We ran DFT-HSE06 on Ta₂O₅ (Pmmn) and found that its theoretical smallest direct gap is 4.58 eV, its ρ_calc is 7.61 g cm⁻³ and its energy above the convex hull of competing phases is -114 meV atom⁻¹. Experiment gives Ta2O5 (Amm2) a band gap of 4.0 eV (powder, diffuse reflectance). Experiment gives Ta2O5 (rhombic) a density of 8.2 g/cm³.

We ran r2SCAN+rVV10 on La₂SrSe₄ (I4̄2d) and found that its ΔEf is -2.38 eV atom⁻¹.